Computed values

At the GGA-PBE level, cubic hafnium germanate (HfGeO4) (F-43m) (remark: doubtful) shows a cell volume per atom of 26 Å³/atom. As measured, HfGeO4 (I41/a) has a volume of 10.34 Å³/atom (diffraction).
At the Stillinger-Weber (force field) level, rhombohedral ordered Cd0.6Hg0.4S0.8Se0.2 (R3m) shows a cell volume per atom of 26 Å³/atom.